Simulation summary

| Formula | Space group | System | Theory | Remark | Result | lab value |
|---|---|---|---|---|---|---|
| YGaI2Cl2 | P-1 | (001) biaxial strain, ε = -2% | rVV10 | - | volume per atom 34 Å³/atom | - |
| W4Se5Te3 | Cm | +3.6% uniaxial strain along [010] | PET-OMat-S+D3(BJ) (machine-learned potential) | - | volume per atom 22 Å³/atom | - |
| MgCd3Zn2S6 | Cm | - | hybrid DFT (HSE06) | - | formation energy per atom -0.9 eV atom⁻¹ | - |
| Cu2HgSnS4 | I-42m | P = 2 GPa | DFT (LDA) | - | volume per atom 20 Å³/atom | - |
| La2FeAlO6 | P4/mmm | - | DFT-PBEsol | doubtful | min. optical phonon freq. at Γ (imag. as negative) -43.25 cm-1 | - |
| Pt4Ni3Ga | I4/mmm | - | DFT-PBEsol | - | unit-cell edge length a 3.844 Å; unit-cell parameter c 14.27 Å; crystal density 16.16 g cm⁻³; ⟨d_NN⟩ 2.607 Å | - |
| ZrAgGe | P4/nmm | - | MACE-MPA-0 (machine-learned potential) | - | bulk modulus B 123 GPa | - |
| Ti3N2O | C2/m | - | r2SCAN+D3(BJ)-ATM | - | formation energy per atom -2.3 eV atom⁻¹ | - |
| wurtzite MgTe | - | - | DFT (r2SCAN) | - | calculated minimum direct band gap 3.155 eV | band gap 3.49 eV (β, wurtzite, direct) |
| stannite Cu2HgGeS4 | I-42m | ε_[100] = -2%, uniaxial | hybrid DFT (HSE06) | - | unit-cell parameter c 10.68 Å; crystal density 5.461 g cm⁻³; ⟨d_NN⟩ 2.300 Å; minimum distance from Cu to its nearest neighbors 2.325 Å; distance from Cu to its farthest first-shell neighbor 2.327 Å; mean transverse strain ε_trans 0.795 % | unstrained Cu2HgGeS4 (I-42m): a = 5.487, c = 10.542 Å (diffraction); unstrained Cu2HgGeS4 (low-temperature tetragonal, I-42m): density 5.5339 g/cm³ (calculated from X-ray cell) |
| Co6PtGe4 | P3m1 | (0001) plane strained biaxially by +3%, remaining dimensions unchanged | hybrid DFT (HSE06) | - | calculated band gap 0.0 eV | - |
| NbRu4Al3 | I41/amd | - | DFT-PBEsol | - | N(E) within ~0.4 eV of E_F 0.575 states/eV per atom; isotropic shear modulus μ (Hill approximation) 113.9 GPa; Young's modulus (Voigt–Reuss–Hill average) 293.8 GPa; highest zone-center phonon frequency of the computed cell 350.9 cm-1; total-energy difference E − E(ordered P4/mmm) 5.088 meV per atom; Hill-averaged Poisson ratio 0.290 | - |